[PBEsol] Hg2MgTe3 (Cc): frequency of the lowest Γ-point optical mode (negative values denote imaginary frequencies) = 19.80 1/cm
[PBEsol] SnNi2Sb (P-6m2): density of states within about 0.2 eV of the Fermi energy = 0.492 states/eV per atom, average Fermi velocity = 6.579 10⁵ m/s, modulus of rigidity (Hill average) = 58.42 GPa, Hill-averaged Young's modulus = 152.7 GPa, c11 = 191.7 GPa, c12 = 107.8 GPa
[HSE06+D3] C4H8N2O2Se (P-1), (010) plane strained biaxially by +1% (remark: doubtful: the result may have an error that comes from the set-up or the analysis): E_strained − E_unstrained = -0.094 meV per atom
[PBEsol+DMFT] FeCo3Ni12 (P4/mmm): maximum long-time d-shell magnetic moment in the paramagnetic phase = 2.482 μ_B, largest equal-time local magnetic moment of any d shell = 2.716 μ_B
[CHGNet 0.3.0 (machine-learned potential)] Hg4Se3Te (R3m), +1% biaxial strain in the (0001) plane: V/N = 32.2 Å³/atom
[PBEsol] In2AlSb3 (Cmcm) (remark: doubtful: the cells may differ in a second way, such as a distortion that only some of them made, so their differences needn't come from the stated change): density of states within about 0.4 eV of the Fermi energy = 0.427 states/eV per atom
[r2SCAN-L] RuMg2H6 (Fm-3m), 3 GPa: V/N = 7.6 Å³/atom
[HSE06] CrRbSe2 (R-3m), 90-degree spiral spin configuration: maximum site-projected spin moment = 3.101 μ_B, relative energy (ferromagnetic start = 0) = 65.19 meV per Cr atom
[rev-vdW-DF2] Zr4SnTe10 (C2/m): V/N = 30.6 Å³/atom
[HSE12s] Co5IrSc6 (Cmmm), +3% strain applied along the [001] axis: density of states within about 0.4 eV of the Fermi energy = 0.408 states/eV per atom, spin polarization ratio near the Fermi energy = -12.14 %, maximum site-projected spin moment = 1.606 μ_B
[r2SCAN] Ag2SrSeTe (P3m1), (10-10) plane strained biaxially by -3%: E_strained − E_unstrained = 11.69 meV per atom, direction-averaged in-plane stress σ_ip (positive for tension) = -2.320 GPa
[HSE06] Mg5SSeTe3 (R3m), +2.4% strain applied along the [1-100] axis: lattice parameter c = 53.59 Å, ρ_calc = 3.409 g/cm³, mean nearest-neighbour (NN) spacing = 2.625 Å, minimum first-shell distance around S = 2.440 Å, maximum first-shell bond length around sulfur = 2.640 Å, ⟨ε_⊥⟩ = -0.756 %
[TASK] TiRbPO5 (Pna21): calculated minimum vertical band gap = 4.041 eV; vs experiment: optical gap 3.44 eV (along a, polarized transmission)
[MACE-MPA-0 (machine-learned potential)] Mg7CdS6Se2 (P3m1): formation enthalpy = -1.28 eV per atom
[HSE06+D3(BJ)] C10H4Br2N4S4 (P21/c): calculated band-gap energy = 1.95 eV
[r2SCAN] beta-Ga2Se3: hole effective mass (harmonic mean over directions) = 0.405 mₑ
[r2SCAN+rVV10] ordered WSe0.25Te1.75 (Pm), +2.4% strain applied along the [100] axis: maximum first-shell bond length around tellurium = 2.763 Å, ⟨ε_⊥⟩ = -0.464 %
[PBEsol+DMFT] Ni7Ta (Fm-3m), cell parameters taken from CrNi7: maximum long-time d-shell magnetic moment in the paramagnetic phase = 0.307 μ_B, largest equal-time local magnetic moment of any d shell = 1.052 μ_B, quasiparticle mass renormalisation = 1.650
[PBEsol] Mn2NiIn3 (P4/mmm): net magnetization = 0.99 μB/atom
[v2-sregTM] PtCo2SiGe (Amm2): density of states within about 0.4 eV of the Fermi energy = 0.581 states/eV per atom, maximum site-projected spin moment = 1.213 μ_B
[r2SCAN] AlIn4PAs4 (Imm2): hole effective mass (harmonic mean over directions) = 0.341 mₑ
[LDA] C6H4F8N2O6 (P-1), 2 GPa: calculated minimum vertical band gap = 4.168 eV
[HSE06] VZrHf2N4 (Pmmm), 3 GPa: V/N = 11.1 Å³/atom
[rev-vdW-DF2] TaSn3S4Te4 (Pm), on the lattice of TaMo3S4Te4: density of states within about 0.4 eV of the Fermi energy = 0.482 states/eV per atom
[HSE06] BiScBa2N6 (P4/mmm): calculated band-gap energy = 0.00 eV
[SOGGA] Hg3ZnSe4 (Amm2), +1% biaxial strain in the (100) plane: V/N = 27.2 Å³/atom
[PET-OMat-S+D3(BJ) (machine-learned potential)] Li4Rb3KTe4 (Amm2): V/N = 30.2 Å³/atom
[r2SCAN] ordered BaIn2.5Al1.5 (P-4m2), (001) plane strained biaxially by -0.75%: E_strained − E_unstrained = 0.918 meV per atom, direction-averaged in-plane stress σ_ip (positive for tension) = -0.649 GPa
[r2SCAN] RbReF6 (R-3m) (remark: doubtful: the average over energy may be far from the value at the Fermi level itself, and can even change the other way): density of states within about 0.2 eV of the Fermi energy = 0.755 states/eV per atom
[HSE06] WMo3S6Se2 (Imm2), +5.4% shear strain between [001] and [100]: calculated minimum vertical band gap = 1.464 eV
[HSE06+D3] C10H14MgN4O8 (P-1), (001) plane strained biaxially by -0.75%: cell parameter a = 5.216 Å, b = 7.232 Å, lattice parameter c = 9.575 Å, ρ_calc = 1.679 g/cm³, mean nearest-neighbour (NN) spacing = 1.140 Å, minimum first-shell distance around H = 0.972 Å
[TM] GaZnCu2Te4 (I-4), +1% strain applied along the [100] axis: density of states within about 0.2 eV of the Fermi energy = 0.459 states/eV per atom